Simulation summary

Compound & Space group & System & Functional & Result & experiment \\
\hline
parascandolaite (potassium trifluoromagnesate) & - & potassium-site mercury, 1 out of 7 & DFT (PBEsol) & unit-cell parameter a 3.994 Å; average distance from the impurity site to the 12 nearest atoms 2.849 Å; relative variation of the volume per atom 0.223 % & - \\
copper & - & - & DFT (r2SCAN) & unit-cell parameter a 3.577 Å; mass per unit volume 9.220 g/cm3; mean distance to the closest neighbouring atom 2.530 Å; mean bond length at the Cu site for 12-fold coordination 2.530 Å & a = 3.615 Å (fcc, precise measurement), density = 8.9 g/cm³ (fcc) \\
tritin tetranitride & P31c & tin-site aluminum (site 1 of 2), 1 out of 12 & DFT (PBEsol) & unit-cell parameter a 9.045 Å; unit-cell edge length c 6.524 Å; average distance from the impurity site to the 4 nearest atoms 1.887 Å; relative variation of the volume per atom -2.280 % & - \\
In2AuSb3 & Cm & Cd substituting for In, 1 in 10 & DFT (PBEsol) & unit-cell parameter a 7.578 Å; length of lattice vector b 13.98 Å; unit-cell edge length c 4.622 Å; average distance from the impurity site to the 4 nearest atoms 2.800 Å; relative variation of the volume per atom -0.506 % & - \\
HfTeS$_2$ & - & freestanding sheet & DFT (PBE) & unit-cell parameter a 3.762 Å; length of lattice vector b 5.111 Å; out-of-plane distance between the outermost atoms 6.676 Å & - \\
ordered Hf$_{0.25}$Zr$_{0.75}$O$_2$ & P1 & - & DFT (PBE) & unit-cell parameter a 5.183 Å; length of lattice vector b 5.234 Å; unit-cell edge length c 5.370 Å & - \\
rhombohedral lanthanum gallium oxide & - & - & DFT (PBE) & unit-cell parameter a 5.600 Å; unit-cell edge length c 13.46 Å; mass per unit volume 6.992 g/cm3; mean distance to the closest neighbouring atom 2.087 Å; mean bond length at the Ga site for 6-fold coordination 2.006 Å & a = 5.543, c = 13.433 Å (diffraction); LaGaO3 (perovskite, Pnma): density = 7.208 g/cm³ (from unit-cell volume) \\
YAl$_4$N$_5$ & C2/m & aluminum-site zirconium (6-fold site), 1 out of 24 & DFT (r2SCAN) & unit-cell parameter a 9.828 Å; length of lattice vector b 2.969 Å; unit-cell edge length c 7.673 Å; average distance from the impurity site to the 6 nearest atoms 2.198 Å; relative variation of the volume per atom 1.784 % & - \\
corundum-type gallium sesquioxide & - & - & DFT (PBEsol) & unit-cell parameter a 5.005 Å; unit-cell edge length c 13.45 Å; mass per unit volume 6.400 g/cm3; mean distance to the closest neighbouring atom 1.932 Å; mean bond length at the Ga site for 6-fold coordination 2.005 Å & a = 4.98, c = 13.49 Å (corundum type), density = 6.44 g/cm³ (corundum, calculated from unit cell) \\
CuI & R3m & - & DFT (PBEsol) & unit-cell parameter a 4.196 Å; unit-cell edge length c 41.29 Å & - \\
Na3AsSe3 & P213 & - & DFT (PBEsol) & unit-cell parameter a 8.807 Å & a = 8.925 Å (single crystal, single-crystal X-ray diffraction) \\
GaAlPAs & P3m1 & gallium-site indium (next to 3 As and 1 P), 1 out of 8 & DFT (r2SCAN) & unit-cell parameter a 3.947 Å; unit-cell edge length c 12.98 Å; average distance from the impurity site to the 4 nearest atoms 2.545 Å; relative variation of the volume per atom 1.488 % & - \\
ordered MoS$_{0.75}$Te$_{1.25}$ & Cm & - & r2SCAN+rVV10 & unit-cell parameter a 28.25 Å; length of lattice vector b 3.397 Å; unit-cell edge length c 5.870 Å; cell angle beta (conventional cell) 100.4 ° & - \\
Y3Sc2InN6 & P3m1 & - & DFT (PBEsol) & unit-cell parameter a 3.333 Å; unit-cell edge length c 16.13 Å & - \\
BiSbSeTe$_2$ & - & bismuth-site magnesium in a sheet, 1 out of 4 & DFT (PBEsol) & unit-cell parameter a 4.203 Å; length of lattice vector b 7.226 Å; out-of-plane distance between the outermost atoms 7.070 Å; average distance from the impurity site to the 6 nearest atoms 2.864 Å; ΔA$_{atom}$/A$_{atom}$ -1.173 % & - \\
hexagonal hafnium diboride & - & boron-site oxygen, 1 out of 16 & DFT (r2SCAN) & unit-cell parameter a 3.202 Å; unit-cell edge length c 3.424 Å; average distance from the impurity site to the 3 nearest atoms 2.012 Å; relative variation of the volume per atom 1.948 % & - \\